DFT results

moganite (SiO2), (001) surface plane, 13.7 Å film by DFT (PBEsol) => calculated direct gap Eg,dir 1.986 eV [lab value: bulk SiO2 (P42/mnm): optical gap 8.75 eV (single crystal, 290 K, optical absorption threshold)]
Ru, (10-10)-oriented slab, about 12 Å thick, with Fe for the outermost Ru by DFT (PBE) => D(E) averaged from about 0.2 eV below to about 0.2 eV above EF 1.175 states/eV per atom, near-EF spin polarization -14.12 %, highest spin magnetic moment among all atomic sites 2.629 μB